DFT results

- GaSbSe2Te, two-dimensional crystal: GGA-PBE (remark: doubtful) electron affinity 5.18 eV
- tetragonal TaGeSi in I4mm, (001)-plane biaxial strain: +1.5%: GGA-PBEsol volume 15.5 Å³ per atom
- cubic ordered Ga0.25Sc0.75N in P-43m: GGA-PBE lowest optical phonon at the zone centre (negative if imaginary) 197.1 cm⁻¹
- 15R-ZnS in R3m: Stillinger-Weber (force field) volume 19.8 Å³ per atom [experiment: volume 19.85 Å³/atom (15-layer polytype, diffraction)]
- orthorhombic Sn2Cd2SeTe3 in Pmm2, uniaxial strain ε = +2.4% along [001]: DFT-LDA theoretical band gap 0.00 eV
- cubic KLaNbRuO6 in F-43m, uniaxial strain ε = -3% along [111]: r²SCAN (remark: doubtful) net magnetic moment 0.10 μB per atom
- Mg4As2S in P3m1, P3m1 order with 50% unlike pairs: GGA-PBE energy relative to the P-6m2 order with 100% unlike pairs 71.39 meV/atom
- Hg2SSe in P3m1, -1.2% biaxial strain in the (0001) plane: B3PW91 theoretical band gap 0.41 eV
- BaSrTi2O6 in Imm2: rSCAN theoretical band gap 2.53 eV [experiment: Ba0.5Sr0.5TiO3 (alloy, Pm-3m): optical gap 3.2 eV (film, spin-coated at 8000 rpm on Si, annealed at 850 C, Tauc plot from reflectance)]
- TaTi3Si4 in Pmmm: GGA-PBEsol density of states within about 0.2 eV of the Fermi level 0.550 states/eV per atom
- tetragonal PdAuAg6 in P4/mmm, biaxially strained by -2.4% in the (001) plane, cell otherwise fixed: r²SCAN density of states within about 0.2 eV of the Fermi level 0.203 states/eV per atom, energy relative to the unstrained cell 16.71 meV/atom, mean in-plane stress, positive in tension -7.061 GPa
- trigonal V3RuCN3 in P3m1: SevenNet-l3i5 (machine-learned potential) volume 9.5 Å³ per atom